Calculated properties

Al₄NP₂As [No. 25]
functional: HSE06
theoretical Eg: 1.5 eV

Nb₄VCrC₂N₄ [No. 8], (100) in-plane biaxial strain of -3%
functional: HSE06
theoretical Eg: 0.0 eV

cubic antiperovskite Mg₃NSb
functional: PBEsol
theoretical Eg: 0.8 eV
experiment: Mg3NSb (Pm-3m): smallest direct gap = 1.3 eV (film, 295 K, optical absorption onset)

W₃Mo [No. 129], at the lattice parameters of Ta₃Mo
functional: HSE06
theoretical Eg: 0.0 eV

Ta₂NbC₂Si [No. 107]
functional: HSE06
theoretical Eg: 0.0 eV

MgZnSe₂ [No. 160]
functional: optB88-vdW
theoretical Eg: 1.6 eV

Zr₂GaO [No. 8]
functional: LDA
theoretical Eg: 0.0 eV

Sr₃Al₂S₆ [No. 139]
functional: LAK
theoretical Eg: 0.5 eV

Ti₆C₅ [No. 12]
functional: HSE06
theoretical Eg: 0.0 eV

Sc₃Rh₂Pt [No. 123]
functional: HSE06
theoretical Eg: 0.0 eV

CdZn₂STeSe [No. 5]
functional: HSE06
theoretical Eg: 1.8 eV

YSH [No. 194]
functional: r²SCAN
theoretical Eg: 2.5 eV

Ti2SnC [R3m], on the lattice of Ti2GaC
functional: HSE12s
theoretical Eg: 0.0 eV

ScBi3S6 [R-3]
functional: DD-PBE0
theoretical Eg: 2.4 eV

antifluorite dilithium oxide
functional: r²SCAN
theoretical Eg: 5.8 eV
experiment: band gap = 8.0 eV

Ba2Rh2Zn [R-3m]
functional: HSE06
theoretical Eg: 0.0 eV

Ba₂SrNa [No. 216]
functional: HISS+SOC
theoretical Eg: 0.0 eV

Hf₃ZrC₂N₂ [No. 99]
functional: HSE12s
theoretical Eg: 0.0 eV

ZrHfO₄ [No. 88]
functional: LDA
theoretical Eg: 4.3 eV

Sr₄GeSeI₂ [No. 10]
functional: r²SCAN+rVV10
theoretical Eg: 0.3 eV

HfZrV2Si2 [I4mm], on the lattice of HfZrNb2Si2
functional: SCAN
theoretical Eg: 0.0 eV

AgCu₂SbTe₄ [No. 121], (110) in-plane biaxial strain of -0.75%
functional: vdW-DF-cx
theoretical Eg: 0.0 eV

RbLi₂Bi [No. 59]
functional: PBEsol
theoretical Eg: 0.3 eV

AgAu₂TeSe₃Cl [No. 8]
functional: TPSSh
theoretical Eg: 1.4 eV